First-principles data

SevenNet-l3i5 (machine-learned potential) run on Hf4N4SO [Cmmm] finished: atomic volume = 18.8 Å^3/atom
SevenNet-0 (machine-learned potential) run on BaEu4Ca [P4/mmm] finished: atomic volume = 46.9 Å^3/atom
GFN1-xTB (tight binding) run on SnGe4 [R3m], 6 GPa finished: atomic volume = 24.0 Å^3/atom
SevenNet-0 (machine-learned potential) run on CdGaAlSSe3 [P1] finished: atomic volume = 26.1 Å^3/atom
DFT-HSE06 run on YbHgSn [P63mc], ε_biax = -2% in the (0001) plane finished: atomic volume = 25.7 Å^3/atom
BLYP run on Nb2AsP [Imm2] finished: atomic volume = 17.9 Å^3/atom
DFT-HSE06 run on Y3LuB4 [Cm], ε_biax = +1.6% in the (001) plane finished: atomic volume = 18.4 Å^3/atom
DFT-r2SCAN run on LaAlB2O6 [R-3] finished: atomic volume = 10.5 Å^3/atom
SevenNet-0 (machine-learned potential) run on Sn3AsO4F3 [R3] finished: atomic volume = 19.8 Å^3/atom
revTPSS run on RbKZn2P2 [P-3m1] finished: atomic volume = 24.7 Å^3/atom
SevenNet-l3i5 (machine-learned potential) run on wurtz-stannite MgCu2SiS4, ε_biax = -3.6% in the (010) plane finished: atomic volume = 18.4 Å^3/atom; vs observed: unstrained MgCu2SiS4 (Pmn21): volume = 18.83 Å³/atom (293 K, diffraction)
DFT-HSE06 run on Ag2HgSiSSe3 [Cm] finished: atomic volume = 25.1 Å^3/atom
DFT-PBEsol run on SrZn2Ga [R-3m] finished: atomic volume = 22.1 Å^3/atom
PET-OMAD-S (machine-learned potential) run on Ag2B2TeS2Se [C2] finished: atomic volume = 17.9 Å^3/atom
DFT-PBEsol run on NiAs-type VP, NiAs-type input structure finished: atomic volume = 12.9 Å^3/atom; vs observed: volume = 13.62 Å³/atom (diffraction)
OFR2 run on TaTi2SiC4 [P3m1] finished: atomic volume = 12.7 Å^3/atom